We ran optB86b-vdW on Hf2ZrTa3Mn6 in Cmmm and found that its calculated bandgap energy is 0.00 eV.
When ordered In0.6Al0.4P0.4As0.6 in R3m (+1% biaxial strain in the (0001) plane, other dimensions held) is calculated with HSE (remark: without LO-TO splitting), the highest Γ-point phonon frequency is 431 cm-1.
When Sc3Rb2CuO6 in C2/m is calculated with HSE, the volume is 14.3 Å³ per atom.
We ran GGA-PBEsol on YAgSe2 in C2/m (-0.5% biaxial strain in the (010) plane) (remark: without LO-TO splitting) and found that its highest Γ-point phonon frequency is 204 cm-1.
When Ti2AgPdGa2 in P-6m2 is calculated with PET-OMAD-S (machine-learned potential), the C44 is 35.15 GPa, the ν_VRH is 0.331, the polycrystalline longitudinal sound velocity is 4.916 km/s, the aggregate shear-wave velocity VS is 2.469 km/s and the θD from elastic constants is 332.1 K.
We ran AM05 on B19 TiAu in Pmma and found that its magnetic moment per atom is 0.21 μB per atom.
We ran PET-OMat-S (machine-learned potential) on TaIrCo4 in F-43m and found that its lowest ω_opt(Γ) (< 0 if imaginary) is 97.81 cm-1.
We ran HSE on Y6InSnC2 in Fm-3m (remark: without LO-TO splitting) and found that its highest Γ-point phonon frequency is 492 cm-1.
When CdPb3S3Se in Pmmm is calculated with PET-OMAD-S (machine-learned potential), the modulus of rigidity (Hill average) is 25.31 GPa, the Hill-averaged Young's modulus is 66.51 GPa, the ν_VRH is 0.314, the polycrystalline longitudinal sound velocity is 3.506 km/s, the aggregate shear-wave velocity VS is 1.827 km/s and the θD from elastic constants is 208.4 K.
When KHfO3 in C2/m is calculated with GGA-PBEsol, the formation energy per atom is -2.59 eV atom⁻¹.
When PbSe2 in Pnnm is calculated with r²SCAN, the volume is 32.0 Å³ per atom.
We ran GGA-PBEsol on L10 CoPd (remark: not the ground state) and found that its magnetic moment per atom is 0.00 μB per atom. Experiment gives CoPd (phase not stated) a saturation moment per atom of 1.16 μB.
When Cu4ZrS4 in I-42m is calculated with r2SCAN+D3(BJ), the formation energy per atom is -0.74 eV atom⁻¹.
We ran GGA-PBEsol on ordered Ta0.75Nb0.25W in Pmm2 and found that its formation energy per atom is 0.08 eV atom⁻¹.
We ran r²SCAN on Hf2SnN in R-3m and found that its ρ is 12.10 g/cc, its average nearest-neighbor distance is 2.453 angstrom, its cell parameter a is 3.253 angstrom, its unit-cell edge length c is 22.00 angstrom and its Hf-site bond length averaged over the 3 nearest neighbours is 2.246 angstrom.
When SrAgSeCl in P4/nmm (on the lattice of SrAgTeCl) is calculated with HSE, the calculated bandgap energy is 1.73 eV.
We ran MACE-MPA-0 (machine-learned potential) on ZrAu in P4/nmm (remark: without LO-TO splitting) and found that its highest Γ-point phonon frequency is 198 cm-1.
When NaAlSe2 in C2 is calculated with GGA-PBEsol, the lowest ω_opt(Γ) (< 0 if imaginary) is 50.08 cm-1, the average high-frequency dielectric constant is 3.029 and the directionally averaged long-wavelength refractive index is 1.740.
We ran r²SCAN on ScAlNb2O8 in P2 and found that its hole effective mass mh* harmonically averaged over directions is 1.905 m0, its modulus of rigidity (Hill average) is 74.41 GPa, its Hill-averaged Young's modulus is 199.0 GPa, its maximum zone-centre vibrational frequency of the computational cell is 828.4 cm-1, its enthalpy of mixing ΔH_mix from the P2/c end members ScNbO4 and AlNbO4 is 22.68 meV/atom and its ν_VRH is 0.337.
We ran SevenNet-0 (machine-learned potential) on 1T-PtTe2 and found that its lowest ω_opt(Γ) (< 0 if imaginary) is 75.27 cm-1.
We ran GGA-PBEsol on ordered Mg0.25Cd0.75S0.5Te0.5 in Pm (remark: without LO-TO splitting) and found that its highest Γ-point phonon frequency is 338 cm-1.
When WPdPt in Cmcm (+1.2% biaxial strain in the (100) plane) is calculated with vdW-DF3-opt1, the density of states N(E) averaged over approximately EF ± 0.2 eV is 0.639 states/eV per atom.
When Nb3SeS8 in C2/m is calculated with HSE06+D3(BJ), the formation energy per atom is -0.80 eV atom⁻¹.
When OsPdP in F-43m is calculated with r²SCAN, the ρ is 12.57 g/cc, the average nearest-neighbor distance is 2.413 angstrom, the cell parameter a is 5.573 angstrom and the P-site bond length averaged over the 8 nearest neighbours is 2.413 angstrom.
When Nb3Mo3SnGe in R3 is calculated with HSE (remark: doubtful: it includes the strain energy of another functional's geometry), the formation energy per atom is -0.27 eV atom⁻¹.
We ran r2SCAN+SOC on TaMo4 in I4/m (+3.6% biaxial strain in the (001) plane, other dimensions held) and found that its calculated bandgap energy is 0.00 eV.
We ran HSE on ordered Sn0.375Si0.625 in P-43m and found that its me* is 0.18 m0.
When Ca2In3Sn in Cm is calculated with GGA-PBEsol, the bulk modulus is 42 GPa.
When SrSnS2 in R-3m is calculated with PET-OMat-S (machine-learned potential), the volume is 26.9 Å³ per atom.
When kesterite Cu2ZnSnSe4 in I-4 (-2% biaxial strain in the (001) plane) is calculated with PET-MAD-S 1.6 (machine-learned potential), the lattice thermal conductivity at 300 K, averaged over x, y and z is 5.864 W m-1 K-1, the in-plane (⊥ c) lattice thermal conductivity at 300 K is 5.758 W m-1 K-1, the c-axis phonon thermal conductivity κph at T = 300 K is 6.076 W m-1 K-1 and the Tr(κL)/3 at 300 K with zero isotopic mass variance is 5.925 W m-1 K-1. In the lab, unstrained Cu2ZnSnSe4 (I-4) shows a thermal conductivity of 3.3 W/(m K) (300 K) and a thermal conductivity of 3.2 W/(m K).
When NbWS3Te in P3m1 is calculated with HSE06+D3(BJ), the volume is 18.8 Å³ per atom.
When MnCu2Al in Fm-3m (on the lattice of MnNi2Al) is calculated with r2SCAN+SOC, the density of states N(E) averaged over approximately EF ± 0.2 eV is 0.280 states/eV per atom, the maximum local spin moment is 3.673 μ_B and the magnitude of the largest atomic orbital magnetic moment is 0.004 μ_B. When unstrained MnCu2Al (Heusler, Fm-3m) is measured, the ordered moment is 4 μB (for Mn).